Calculations on face-centered cubic Mg with DFT (r2SCAN) yield a volume per atom of 22.5 Å^3/atom. In experiments on Mg (P63/mmc), the volume is 23.24 Å³/atom (diffraction).

With DFT (PBE), we obtain for TiO2 in P42/mnm (lattice parameters set to HfO2 values) an average nearest-neighbor distance of 2.068 Å and a mean Ti-site bond distance (CN = 6) of 2.100 Å.

With DFT (PBEsol), we obtain for AuK2F4 in C2/m (relaxed from C2/m) a formation energy per atom of -1.88 eV atom⁻¹.

With DFT (PBEsol), we obtain for Pt2SiGe in Pmc21 (lattice parameters set to Ni2SiGe values) an average nearest-neighbor distance of 2.337 Å and a mean Pt-site bond distance (CN = 10) of 2.510 Å.

With DFT (PBE), we obtain for orthorhombic perovskite NbKO3 (initial symmetry Pm) a softest optical mode frequency at q = 0 (negative if unstable) of 35.42 cm-1, a mean electronic dielectric constant ε_∞ of 5.136 and a direction-averaged n(0) of 2.266. In the lab, it shows an electronic permittivity of 4.5 (single crystal, at 1060 nm, square of refractive index at 1.06 um) and a refractive index of 2.33 (at 633 nm).

With MS2, we obtain for ScPt in Pm-3m (on the lattice of ScAg) (remark: doubtful) a N(E) within ~0.2 eV of E_F of 0.540 states/eV per atom and a ⟨v_F⟩ of 8.262 10⁵ m/s.

Calculations on a sheet of BAs with RPBE yield an EA of 4.07 eV.

Calculations on ZrBr4 in P2/c (biaxial ε_∥ = -1.5%, (001) plane) with r2SCAN+D3(BJ) yield a longest center-to-vertex distance in the Br coordination polyhedron of 2.819 Å and a strain along the (001) plane normal of 0.759 %.

With SCAN, we obtain for HfO2 in Pca21 (+1.6% uniaxial strain along [010]) a harmonic mean of the directional hole effective masses of 1.825 m_e.

With DFT (PBEsol), we obtain for NiPtGe in I-4m2 an ab-plane ρ × λ of 16.20 10⁻¹⁶ Ω m² and a ρ_0 × λ (∥ c) of 6.224 10⁻¹⁶ Ω m².

Calculations on a sheet of Mg4I5Br3 (+4.5% biaxial strain in its plane) with DFT (PBE) yield a computed lowest direct bandgap of 3.744 eV.

Calculations on wurtzite GaAs in P63mc with hybrid DFT (HSE06) yield a computed band gap of 1.28 eV. When GaAs (F-43m) is measured, the band gap is 1.42 eV (300 K, bulk).

Calculations on ZnLiF3 in Pnma with DFT (r2SCAN) yield a theoretical density of 4.227 g/cm³, an average nearest-neighbor distance of 1.940 Å, a lattice parameter a of 5.230 Å, a b lattice parameter of 7.607 Å, a c of 5.107 Å and a mean Li-site bond distance (CN = 8) of 2.324 Å.

Calculations on YAlN2 in P3m1 with MS2 yield a computed band gap of 1.97 eV.

With DFT (PBEsol), we obtain for a sheet of WPCl (remark: without LO-TO splitting) a highest Γ-point phonon frequency of 404 cm-1.

Calculations on WSiC2 in P3m1 (uniaxial strain ∥ [11-20]: -1.5%) with DFT (PBEsol) yield a N(E) within ~0.4 eV of E_F of 0.334 states/eV per atom, a total energy per atom referenced to zero strain of 3.002 meV atom⁻¹ and an axial stress under uniaxial loading (tensile positive) of -5.575 GPa.

Calculations on GaInAu4 in C2 with r2SCAN+rVV10 yield a computed band gap of 0.00 eV.

With rev-vdW-DF2, we obtain for Cu8O2SeS in F-43m (-2% biaxial strain in the (001) plane) a harmonic mean of the directional hole effective masses of 0.369 m_e.

With rev-vdW-DF2, we obtain for Al2B2N3As in Pmm2 (lattice parameters set to Al2B2N3P values) an average nearest-neighbor distance of 1.597 Å and a mean As-site bond distance (CN = 2) of 1.836 Å.

Calculations on MoNaO3 in Pm-3m with DFT (PBE) yield a volume per atom of 11.9 Å^3/atom.

Calculations on MoVC in P3m1 (biaxial ε_∥ = +1%, (11-20) plane) with DFT (PBE) yield a lattice parameter a of 3.001 Å, a c of 4.622 Å, a theoretical density of 7.374 g/cm³, an average nearest-neighbor distance of 2.058 Å, a shortest V–neighbor distance in the first coordination shell of 2.030 Å and a longest center-to-vertex distance in the V coordination polyhedron of 2.045 Å.

With DFT (PBEsol), we obtain for GeSi14C in P3m1 (uniaxial strain ∥ [11-20]: -0.8%) a lattice parameter a of 3.750 Å, a c of 24.93 Å, a theoretical density of 2.628 g/cm³, an average nearest-neighbor distance of 2.263 Å, a shortest Si–neighbor distance in the first coordination shell of 1.927 Å and a longest center-to-vertex distance in the Si coordination polyhedron of 2.393 Å.

Calculations on BiCdBaF in P4/nmm (uniaxial strain ∥ [001]: +2%) with DFT (PBE) yield a lattice parameter a of 4.685 Å, a c of 10.18 Å, a theoretical density of 7.104 g/cm³, an average nearest-neighbor distance of 2.881 Å, a shortest Cd–neighbor distance in the first coordination shell of 3.037 Å and a longest center-to-vertex distance in the Cd coordination polyhedron of 3.313 Å.

With DFT (r2SCAN), we obtain for 4H-ZnS a computed lowest direct bandgap of 2.785 eV. Measurements on it find a band gap of 3.85 eV (4H).